First-principles data

| compound | space group | system | lab value | functional | remark | result |
|---|---|---|---|---|---|---|
| MoSSe | - | two-dimensional (2D) nanosheet | - | LDA | doubtful: it includes the strain energy of another functional's geometry | ΔH_f -0.87 eV/atom |
| Ag2B3 | P63/mmc | - | - | PBE | - | ΔH_f 0.80 eV/atom |
| Hg2CuTi-type Ti2CoSi | - | - | - | r²SCAN | - | max. atomic spin moment m_s 1.514 Bohr magnetons |
| KLaTi2O6 | I-42m | - | - | PBEsol | - | calculated E_g (direct) 1.977 eV |
| B2 IrAl | Pm-3m | - | - | r²SCAN | doubtful | density of electronic states g(E) within roughly 0.2 eV on either side of the Fermi level 0.207 states/eV per atom; mean Fermi velocity ⟨v_F⟩ 4.198 10⁵ m/s |
| CdZnTe2 | P3m1 | - | - | PBEsol | - | calculated E_g (direct) 0.564 eV |
| Pt3CoSiGe3 | Pm | - | - | PET-OMat-S (machine-learned potential) | - | Voigt–Reuss–Hill shear modulus 58.62 GPa; Young's modulus E in the Hill approximation 155.8 GPa |
| SnSSe | P63mc | +1.6% biaxial strain in the (0001) plane | - | PET-OMat-S+D3(BJ) (machine-learned potential) | - | V/N 24.4 Å³/atom |
| GaAlN2 | P3m1 | [1-100] axis strained uniaxially by +0.5% | - | HSE06@PBE | - | calculated E_g (direct) 4.185 eV |
| Zr2HfCN2 | P3m1 | in the unit cell of Ti2HfCN2 | - | PBEsol | - | nearest-neighbor distance averaged over all atoms 2.166 angstrom; ⟨d⟩ from the Zr site to its 6 NNs 2.178 angstrom |
| Pd2GeSi | Pmn2_1 | [010] axis strained uniaxially by +3% | - | PBE | - | V/N 15.9 Å³/atom |
| 2H-Ge | - | - | Ge (Fd-3m): volume = 22.63 Å³/atom (diffraction) | PET-OMAD-S (machine-learned potential) | - | V/N 22.8 Å³/atom |